Calculated properties

[r2SCANh] Sr2AlGeAs (space group P-1, #2), neutral V_Sr (8-fold site), 30-atom cell: calculated widest band gap in the vicinity of the Fermi level = 0.974 eV, calculated gap between the highest occupied and lowest unoccupied levels = 0.974 eV
[vdW-DF-C09] TiS2I2, Sb_S (site 1 of 2) in a sheet, 1 in 12: calculated widest band gap in the vicinity of the Fermi level = 0.713 eV, calculated gap between the highest occupied and lowest unoccupied levels = 0.213 eV
[mTASK] Al2SiO5 (space group Pnnm), As substituting for Si, 1 in 4 (remark: doubtful): calculated widest band gap in the vicinity of the Fermi level = 3.181 eV; vs experimental value: undoped Al2SiO5 (andalusite, Pnnm): band gap 9.2 eV (300 K, normal-incidence specular reflectance)
[HISS+SOC] SrSnO3 (space group Imma), Se substituting for Sn, 1 in 6: calculated widest band gap in the vicinity of the Fermi level = 3.324 eV, calculated gap between the highest occupied and lowest unoccupied levels = 3.324 eV; vs experimental value: undoped SrSnO3 (Pnma): band gap 3.9 eV (powder, 295 K, UV-Vis-NIR reflectance)
[hybrid DFT (HSE06)] germanium phosphide, Se_P in a sheet, 1 in 24: calculated widest band gap in the vicinity of the Fermi level = 1.902 eV, calculated gap between the highest occupied and lowest unoccupied levels = 0.000 eV
[hybrid DFT (HSE06)] Ge4SSeTe2 (space group R3m): calculated widest band gap in the vicinity of the Fermi level = 0.550 eV, calculated gap between the highest occupied and lowest unoccupied levels = 0.550 eV
[DFT (r2SCAN)] ScAlN2 (space group P2/m, #10), neutral V_N (site 3 of 4), 32-atom cell: calculated widest band gap in the vicinity of the Fermi level = 0.596 eV, calculated gap between the highest occupied and lowest unoccupied levels = 0.000 eV
[RS-DDH] rhombohedral BiFeO3 (space group R3c): calculated widest band gap in the vicinity of the Fermi level = 2.670 eV, calculated gap between the highest occupied and lowest unoccupied levels = 2.670 eV, highest spin magnetic moment among all atomic sites = 3.955 μB; vs experimental value: ordered moment 3.9 μB (for Fe, give or take 0.2, including the spin that spreads onto neighbouring oxygen, at 5 K, by inelastic neutron scattering, on a single crystal)
[hybrid DFT (HSE06)] Cs2PdS2 (space group Immm, #71), Cl_S, 1 in 14: calculated widest band gap in the vicinity of the Fermi level = 1.371 eV, calculated gap between the highest occupied and lowest unoccupied levels = 1.371 eV, net μ_spin per cell = 1 μB, highest spin magnetic moment among all atomic sites = 0.556 μB
[DD-RSH-CAM] rock salt yttrium nitride: calculated widest band gap in the vicinity of the Fermi level = 1.132 eV, calculated gap between the highest occupied and lowest unoccupied levels = 1.132 eV; vs experimental value: band gap 1.5 eV
[MS-PBEl] stishovite (SiO2) (space group P42/mnm), Zn substituting for Si, 1 in 8: calculated widest band gap in the vicinity of the Fermi level = 5.965 eV, calculated gap between the highest occupied and lowest unoccupied levels = 0.000 eV; vs experimental value: undoped SiO2 (P42/mnm): optical gap 8.75 eV (single crystal, 290 K, optical absorption threshold)
[hybrid DFT (HSE06)] chalcopyrite magnesium silicon phosphide (space group I-42d, #122), Ni_Mg, 1 in 8: calculated widest band gap in the vicinity of the Fermi level = 1.179 eV, calculated gap between the highest occupied and lowest unoccupied levels = 1.179 eV; vs experimental value: undoped MgSiP2 (chalcopyrite, I-42d): band gap 2.03 eV (298 K, pseudodirect, E perpendicular to c, photoconductivity)